First-principles data

1. PbSbO2I in I4mm: PBEsol, harmonic lowest zone-centre optic phonon wavenumber calculated with PBEsol (negative when imaginary) 62 cm^-1, highest Γ-point phonon frequency without LO-TO splitting (PBEsol) 387 cm^-1, lowest phonon frequency at cell-doubling q-points (PBEsol, negative if imaginary) 30 cm^-1, most negative imaginary-mode wavenumber calculated with the PBEsol functional (0 if none) 0 cm^-1, maximum phonon frequency (PBEsol) 475 cm^-1, PBEsol mean phonon frequency ⟨ω⟩ 184 cm^-1
2. Eu2Ta2O7Cl2 in C2/m, #12: the Hubbard-I limit (on PBEsol, with multiplets scaled to measurement) Δ_CT (occupied bands → 4f states) 2.9 eV, mean lanthanide oxidation state in the Hubbard-I limit 3
3. CrSBr in Pmmn, #59: r²SCAN+rVV10 conduction band edge spin splitting 1.02 eV
4. KTaS3 in Cmc21: the learned potential PET-MAD, at its own relaxed structure and not DFT's mean atomic volume of the MLFF-optimized structure 27.43 Å^3/atom, ML-potential energy of formation for structures optimised with the same potential -1.311 eV atom⁻¹, MLIP energy above competing phases (MLIP-relaxed structures) -15 meV per atom
5. P4N4Cl8 in I-4, #82: r²SCAN+rVV10 ρ 2.23 g cm⁻³, E_hull (compound itself excluded from the hull) 10 meV per atom, E_coh 3.51 eV atom⁻¹ [experiment: P4N4Cl8 (cyclic tetramer): density = 2.18 g/cm³]
6. CaInBr3 in Cmcm, #63: G0W0@r²SCAN, before the exciton calculated G0W0 band gap without excitonic effects 4.93 eV
7. NaVMoCl6 in P312, #149: r²SCAN+U+rVV10 largest local moment 2.41 μ_B, saturation magnetization 0.00 T
8. NaBiMn2O6 in Ima2, #46: GGA-PBE volume per atom 12.0 Å^3/atom
9. Be4CrO5 in P42/mmc: r²SCAN+U ρ 3.63 g cm⁻³, E_hull (compound itself excluded from the hull) 50 meV per atom
10. Zn3Ir4Te9 in R3: r²SCAN volume per atom 24.8 Å^3/atom
11. Ag2SrI4 in R3m, #160: HSE calculated bandgap 2.50 eV
12. NaNiF3 in Pnma: r²SCAN+U net spin moment 0.00 Bohr magnetons per atom [experiment: NaNiF3 (phase not stated): saturation moment per atom = 0.0118 μB (in a saturating field, 77 K, weak ferromagnetic moment of canted antiferromagnet)]
13. AgAuI2 in P3221, #154: r²SCAN+rVV10 enthalpy of formation -0.14 eV atom⁻¹
14. CuMnBr4 in P2/c: r²SCAN+U+rVV10 volume per atom 24.4 Å^3/atom
15. Pb2OIBr in Cmme, #67: r²SCAN+rVV10 ρ 7.39 g cm⁻³, E_coh 3.44 eV atom⁻¹
16. geikielite (MgTiO3) in R-3, #148: GGA-PBE net spin moment 0.00 Bohr magnetons per atom